First-principles data

A (100) slab of GaNi₂Sb in Pmn2₁ (3.7 Å thick film) was studied in PBE, where its work function equals 4.47 eV.

An atomically thin sheet of Bi₂S₃ in R3̄m (3-layer slab) was studied in HSE06@PBE, where its calculated smallest valence-to-conduction band gap at the same k-point equals 1.343 eV. In experiments on Bi2S3 (Pnma), the smallest direct gap is 1.7 eV (electrodeposited film).

A (112̄0) slab of CdSSeZn in R3m (8.0 Å thick film) was studied in PBEsol, where its surface energy σ equals 0.29 J/m2.

Ag₃H₄LiPt₂ in C2 was studied in LDA, where its formation energy per atom equals -0.15 eV per atom.

A (112̄0) slab of delta-NW in P6̄m2 (9.9 Å thick film) was studied in PBE+rVV10L, where its work function equals 4.54 eV. When NW (phase not stated) is measured, the work function is 5 eV (capacitor top electrode material).

Within r2SCAN, the point defect Sc_Al⁰ (site 2 of 2) in Al₂InN₆Sc₃ in C2 (36-atom supercell, elemental reference states) is found to have an E_f of -1.61 eV.

Within PBE, a (101̄0) slab of anti-NiAs-type NNb (5.2 Å thick film) is found to have a surface energy σ of 2.11 J/m2.

W substituting for Mo in Mo in Im-3m (1 in 32) was studied in PBEsol, where its substitution energy E_sub equals -0.01 eV.

gamma-NOTa was studied in PBEsol, where its V/N equals 13.4 Å³/atom. Experimentally, it has a volume of 13.51 Å³/atom (diffraction).

A (110) slab of vacancy-ordered double perovskite Br₆Cs₂Pt (11.7 Å thick film) was studied in r2SCAN, where its conduction band minimum below the vacuum level equals 5.03 eV.

Within PBE, the point defect V_S⁰ (3-fold site) in La₄MgOS₆ in P6₃mc (24-atom supercell, elemental reference states) is found to have an E_f of 4.01 eV.

A (0001) slab of CrRe₂ in P3̄m1 (13.1 Å thick film) was studied in PBEsol (remark: doubtful), where its density of states within about 0.2 eV of the Fermi energy equals 1.044 states/eV per atom.

The point defect Bi_Sn in CSn in I4̄m2 (-1.5% biaxial strain in the (001) plane, 1/16 doping) was studied in PBEsol, where its a equals 3.502 Å, its cell parameter along the c axis equals 5.182 Å, its average nearest-neighbor distance at the 4-coordinate dopant site equals 2.307 Å and its lattice volume change on a per-atom basis equals 1.111 %.

Ge₂Mg₃N₃P₃Si in P31m was studied in AM05, where its calculated bandgap energy equals 1.47 eV.

Al₈Co₄Hf in C2/m was studied in PBEsol, where its a equals 9.731 Å, its b lattice parameter equals 8.344 Å and its cell parameter along the c axis equals 5.008 Å.

A (110) slab of chalcopyrite CuGaSe₂ (4.0 Å thick film) was studied in PBE, where its IP equals 5.55 eV.

Within MACE-MPA-0+D3(BJ) (machine-learned potential), HfZr3P4I4 in P3m1 is found to have a V/N of 28.0 Å³/atom.

An atomically thin sheet of STeTi in P3m1 (3-layer slab) was studied in LDA, where its calculated bandgap energy equals 0.00 eV.

A (100) slab of As₂CaPd₂ in I4/mmm (4.3 Å thick film) was studied in r2SCAN, where its density of states within about 0.2 eV of the Fermi energy equals 0.405 states/eV per atom.

Within PBEsol, a (101̄0) slab of wurtzite InSb (15.9 Å thick film) is found to have an IP of 4.52 eV. As measured, InSb (F-43m) has an ionisation energy of 4.77 eV (photothreshold).

AlGa3TeSeS2 in P1 was studied in SevenNet-l3i5 (machine-learned potential), where its modulus of rigidity (Hill average) equals 12.15 GPa, its VRH Young's modulus equals 31.93 GPa, its highest Γ-point phonon frequency of the simulation cell equals 379.2 1/cm, its Al₄TeSeS₂–Ga₄TeSeS₂ mixing energy (Pm endmembers as reference) equals -12.06 meV/atom, its VRH Poisson's ratio equals 0.314 and its longitudinal wave speed cL in a polycrystal equals 3.384 km/s.

Within PBEsol, the (100) surface of Zn5S3Te2 in C2 (4.5 Å film) is found to have a mean NN distance of 2.288 Å, a separation of the film's two opposite outermost atomic planes of 4.154 Å and a separation of the closest pair of atoms of 2.180 Å.

Within PBEsol, In substituting for Zn (site 1 of 2) in 4H-ZnS in P63mc (6.25% In) is found to have an a of 3.816 Å, a cell parameter along the c axis of 12.56 Å, an average nearest-neighbor distance at the 4-coordinate dopant site of 2.566 Å and a lattice volume change on a per-atom basis of 2.892 %.

Within PBEsol, CsRbCl2 in P4/mmm is found to have an a of 5.645 Å and a cell parameter along the c axis of 3.992 Å.